Calculated properties

* ZnPbO3 in R32: DFT (LDA) elastic stiffness coefficient c33 190.9 GPa, elastic stiffness coefficient c44 45.28 GPa, ν_H 0.357, polycrystalline longitudinal elastic wave velocity v_l 5.080 km/s, aggregate shear-wave velocity V_S 2.393 km/s, Debye temperature Θ_D from the average sound velocity 349.3 K
* HfAu4Ag in C2/m: DFT-PBEsol (remark: without LO-TO splitting) highest optical phonon frequency at Γ 156 cm-1
* Rh2ZnPdBi8 in Cmmm: DFT-HSE06 calculated bandgap energy 0.00 eV
* Na2Ba2UO2S4 in P-1: DFT-HSE06 mean atomic volume 23.5 Å³/atom [expt.: volume 22.92 Å³/atom (100 K, diffraction)]
* Ni2AuCuIn8 in P422: rVV10 (remark: doubtful: it includes the strain energy of another functional's geometry) formation energy from the elements -0.05 eV per atom
* Co2NiCu2Al5 in Cm: vdW-DF (remark: doubtful: it includes the strain energy of another functional's geometry) formation energy from the elements -0.35 eV per atom
* r-BS in R-3m: DFT-r2SCAN (remark: doubtful: it includes the strain energy of another functional's geometry) formation energy from the elements -0.49 eV per atom
* Ba2PdAu3Ga4 in P-4m2: DFT-HSE06 electronic density of states near the Fermi level (within about 0.2 eV) 0.441 states/eV per atom
* Ca2SbI in P3m1, with the lattice vectors of Ca2BiI: DFT (LDA) calculated minimum direct band gap 2.034 eV
* RbNbO3 in P4mm: DFT-PBEsol mean atomic volume 16.0 Å³/atom [expt.: RbNbO3 (P-1): volume 17.27 Å³/atom (diffraction)]
* YPd2Bi in Pm-3m: SevenNet-0 (machine-learned potential) bulk modulus B 88 GPa
* VW4Ge3 in I4/mcm, -0.75% biaxial strain parallel to (001): DFT-r2SCAN strain component in the direction normal to (001) 0.591 %
* C3H12AlN in R3m: DFT-PBEsol (remark: doubtful) hole conductivity effective mass (directional harmonic mean) 3.136 m₀
* HfPdAuAl in F-43m: MACE-MPA-0 (machine-learned potential) bulk modulus B 145 GPa
* CaCu4P2 in Cmmm: DFT-r2SCAN reflectance at 589 nm 50.24 %, 589 nm refractive index 2.564, k at 589 nm 2.812, 193 nm refractive index 1.693, k at 193 nm 1.758
* Cs2CuIrCl6 in Fm-3m: DFT-HSE06 calculated minimum direct band gap 2.005 eV